First-principles data

SnMoO4F2 [No. 2] by G₀W₀@r2SCAN → computed band gap by G0W0 5.82 eV
PbSn3O8 [C2/c] by G₀W₀@r2SCAN → computed band gap by G0W0 2.46 eV
CsY3F10 [Fm-3m] by G₀W₀@r2SCAN → computed band gap by G0W0 11.40 eV
Sr-åkermanite (distrontium magnesium disilicate) by G₀W₀@r2SCAN → computed band gap by G0W0 7.78 eV [measured: optical gap 7.0 eV (roughly, between 10 K and room temperature, from the excitation spectra of Eu²⁺)]
ordered Ba0.75Sr0.25O2 [No. 148] by G₀W₀@r2SCAN → computed band gap by G0W0 5.21 eV
CsSnP3 [No. 166] by G₀W₀@r2SCAN → computed band gap by G0W0 2.20 eV
Sr2AlO3I [P4/nmm] by G₀W₀@r2SCAN → computed band gap by G0W0 5.19 eV
Ba3AlO3NH2 [Fmm2] by G₀W₀@r2SCAN → computed band gap by G0W0 5.22 eV
KLiDy2Mo4O16 [C2/c] by G₀W₀@r2SCAN (remark: 4f levels left out) → computed band gap by G0W0 5.35 eV
LiV3O8 [P21/m] by G₀W₀@r2SCAN → computed band gap by G0W0 3.01 eV
Pb2La2O7 [Fd-3m] by G₀W₀@r2SCAN → computed band gap by G0W0 2.36 eV
Ge4Se7F2 [No. 5] by G₀W₀@r2SCAN → computed band gap by G0W0 2.97 eV
Cs2Ba2SrO4 [No. 164] by G₀W₀@r2SCAN → computed band gap by G0W0 3.06 eV
Li3Ba3Sm2ScO9 [No. 15] by G₀W₀@r2SCAN (remark: 4f levels left out) → computed band gap by G0W0 5.07 eV
Ga2GeS [No. 122] by G₀W₀@r2SCAN → computed band gap by G0W0 1.70 eV
NaPrTe2 [No. 166] by G₀W₀@r2SCAN (remark: 4f levels left out) → computed band gap by G0W0 2.35 eV
PbBiGaHf2Ti3O16 [No. 2] by G₀W₀@r2SCAN → computed band gap by G0W0 3.21 eV
Ba4Be3SiO6N2 [No. 12] by G₀W₀@r2SCAN → computed band gap by G0W0 4.51 eV
ordered Cs0.5Li0.5Al2SbTe2 [No. 119] by G₀W₀@r2SCAN → computed band gap by G0W0 2.29 eV
ordered NaIn0.5Ga0.5Ge2N4 [No. 1] by G₀W₀@r2SCAN → computed band gap by G0W0 3.13 eV
Rb3LuH6 [No. 14] by G₀W₀@r2SCAN → computed band gap by G0W0 5.87 eV
CsGa(SO4)2 [No. 147] by G₀W₀@r2SCAN → computed band gap by G0W0 8.81 eV
La3AlO6 [No. 36] by G₀W₀@r2SCAN → computed band gap by G0W0 6.87 eV
InNbMoO7 [P-3] by G₀W₀@r2SCAN → computed band gap by G0W0 4.91 eV
CaPb2CdTe2O12 [P-3] by G₀W₀@r2SCAN → computed band gap by G0W0 3.15 eV
KLiO [No. 129] by G₀W₀@r2SCAN → computed band gap by G0W0 6.10 eV
YWB4 [No. 55] by G₀W₀@r2SCAN → computed band gap by G0W0 0.39 eV
NaLuTe2 [No. 166] by G₀W₀@r2SCAN → computed band gap by G0W0 2.48 eV
ordered Ge0.5Si0.5O2 [No. 152] by G₀W₀@r2SCAN → computed band gap by G0W0 8.20 eV
Li6Ba8Mg2NF23 [No. 71] by G₀W₀@r2SCAN → computed band gap by G0W0 5.18 eV
Ba2(PO4)I [No. 14] by G₀W₀@r2SCAN → computed band gap by G0W0 6.85 eV
InBrCl2 [No. 70] by G₀W₀@r2SCAN → computed band gap by G0W0 5.22 eV